Computed values

At the MACE-MPA-0 (machine-learned potential) level, cubic ZnTe [F-43m, cubic] (+3% uniaxial strain along [110]) shows a strain-induced change in total energy of 4.409 meV per atom and a σ (uniaxial, tension positive) of 1.550 GPa.
At the WC level, ZrPtGe2Si2 [C2] shows a mean density of states in a window of roughly ±0.2 eV centred on E_F of 0.510 states/eV per atom.
At the PBE level, tetragonal W4N3 [I4/mmm, tetragonal] shows a mean density of states in a window of roughly ±0.2 eV centred on E_F of 0.682 states/eV per atom.
At the PBE+D3(BJ) level, orthorhombic ordered W0.5Mo0.5Se2 [Pmmn, orthorhombic] (+1% biaxial strain in the (010) plane) shows a lattice parameter along the a axis of 3.313 Å, a b of 12.71 Å, a unit-cell parameter c of 5.739 Å, a ρ_calc of 8.189 g/cc, an average nearest-neighbor distance of 2.537 Å and a shortest Mo–neighbor distance in the first coordination shell of 2.536 Å.
According to LAK, tetragonal RuPbO3 [I4/mcm, tetragonal] has a magnetic moment per atom of 0.38 Bohr magnetons per atom.
According to PBEsol, AgInTe2 [P3m1] has a Fermi-level density of states of 0.164 states/eV per atom and a mean Fermi velocity ⟨v_F⟩ of 2.330 10⁵ m/s.
According to PBEsol, rhombohedral TiMg2SiO6 [R-3, rhombohedral] (R-3 order with 0% unlike pairs) has a ΔE_f of -2.94 eV per atom.
At the PBE+D3(BJ) level, Ga2TeSe [P-3m1] (+2.4% biaxial strain in the (0001) plane) shows a frequency of the lowest Γ-point optical mode (negative values denote imaginary frequencies) of 12.83 cm⁻¹.
According to vdW-DF-cx, MgGeO2 [P4/nmm] has a frequency of the lowest Γ-point optical mode (negative values denote imaginary frequencies) of -160.0 cm⁻¹.
According to PBE+D3(BJ), orthorhombic SiS2 has a frequency of the lowest Γ-point optical mode (negative values denote imaginary frequencies) of 84.93 cm⁻¹, a ⟨ε_∞⟩ of 4.287 and an isotropically averaged refractive index n(λ → ∞) of 2.071.
According to GLLB-SC, high quartz (SiO2) (+2% biaxial strain in the (0001) plane, other dimensions held) has a theoretical E_g (direct) of 9.501 eV. In experiments on unstrained SiO2 (P42/mnm), the optical gap is 8.75 eV (single crystal, 290 K, optical absorption threshold).
According to MACE-MPA-0 (machine-learned potential), cubic Ni6PtFe [Fm-3m, cubic] has a volume of 11.8 Å^3/atom.
According to PET-MAD-S 1.6 (machine-learned potential), face-centered cubic Al has a volume of 15.9 Å^3/atom. When Al (Fm-3m) is measured, the volume is 16.60 Å³/atom (diffraction).
At the PBE level, AgCuIn2Se2S2 [P-4] (-0.8% biaxial strain in the (100) plane) shows a volume of 25.1 Å^3/atom.
At the PBE level, monoclinic Ga3SbSe3Te3 [Cm, monoclinic] (remark: doubtful) shows a mean density of states in a window of roughly ±0.2 eV centred on E_F of 0.057 states/eV per atom.
At the PET-MAD-S 1.6 (machine-learned potential) level, hexagonal BiBeLi [P6_3/mmc, hexagonal] shows a compression modulus of 38 GPa.
According to GFN1-xTB (tight binding), rhombohedral B2Al5P2As5 [R3m, rhombohedral] has a compression modulus of 85 GPa.
According to PBE, orthorhombic Cu2CoMo [Amm2, orthorhombic] (+3% uniaxial strain along [100]) has a longest Co–X distance (X = first-shell neighbor) of 2.687 Å and an average strain perpendicular to the loading direction of -0.684 %.
At the PET-MAD-S 1.6 (machine-learned potential) level, SiGe2C [P-4m2] (+0.5% uniaxial strain along [100]) shows a frequency of the lowest Γ-point optical mode (negative values denote imaginary frequencies) of 143.8 cm⁻¹.
According to rev-vdW-DF2, Sn2S3Se [P3m1] has a volume of 23.8 Å^3/atom.
According to RPBE, rock-salt CsCl [Fm-3m] (+2% uniaxial strain along [110]) has a frequency of the lowest Γ-point optical mode (negative values denote imaginary frequencies) of 65.77 cm⁻¹ and a ⟨ε_∞⟩ of 2.199. Experiment gives unstrained CsCl (Pm-3m) an electronic permittivity of 2.6 (table mostly at 300 K).
At the HSE06@PBE level, Li7TaO6 [R3] (-1.5% uniaxial strain along [0001]) shows a theoretical bandgap of 6.45 eV.
According to HSE06@PBE, tetragonal SnPbBa2F8 [P4mm, tetragonal] has a theoretical E_g (direct) of 4.281 eV.
At the PET-OMat-S (machine-learned potential) level, Cs2PbGeI6 [Fm-3m] (+3% biaxial strain in the (001) plane, other dimensions held) shows a strain-induced change in total energy of 10.46 meV per atom and an average of the two in-plane principal stresses (tension taken as positive) of 1.068 GPa.
According to SevenNet-0 (machine-learned potential), monoclinic ordered AlTa0.5Nb0.5Se4 [C2/m, monoclinic] has a Hill shear modulus of 25.37 GPa and a Hill Young's modulus E_H of 64.22 GPa.
At the r2SCAN level, monoclinic InYSi2O7 [C2, monoclinic] shows a ΔE_f of -3.04 eV per atom.
According to PET-MAD-S 1.6 (machine-learned potential), orthorhombic ordered Mg0.5Cd0.5Se0.25Te0.75 [Amm2, orthorhombic] (remark: without LO-TO splitting) has an ω_max(Γ) of 278 cm⁻¹.
According to MACE-MPA-0 (machine-learned potential), strontiofluorite (SrF2) (+0.8% biaxial strain in the (110) plane) has a strain-induced change in total energy of 0.774 meV per atom and an average of the two in-plane principal stresses (tension taken as positive) of 0.905 GPa.
According to MACE-MPA-0 (machine-learned potential), tetragonal ordered GaP0.25As0.25Sb0.5 [I-4, tetragonal] has a second-order elastic constant C44 of 43.53 GPa, a Hill-averaged Poisson ratio of 0.268, an empirical Vickers hardness estimate of 4.682 GPa, an aggregate compressional wave velocity V_P of 4.380 km/s, a speed of sound (shear waves, polycrystal) of 2.466 km/s and a Θ_D (elastic) of 277.2 K.
According to MS2, YInAlN3 [C2/m] has an electron band mass of 0.17 m_e.
At the PET-OMat-S+D3(BJ) (machine-learned potential) level, CdMnSeTe [R3m] (+1% uniaxial strain along [0001]) (remark: not the ground state) shows a volume of 29.3 Å^3/atom.
According to PBE, V2B3 [Cmcm] has a lattice parameter along the a axis of 3.038 Å, a b of 18.41 Å, a unit-cell parameter c of 2.980 Å, a ρ_calc of 5.352 g/cc, an average nearest-neighbor distance of 1.946 Å and a shortest V–neighbor distance in the first coordination shell of 2.211 Å. Measurements on it find a = 3.06, b = 18.429, c = 2.984 Å (diffraction, on the paper's own axes).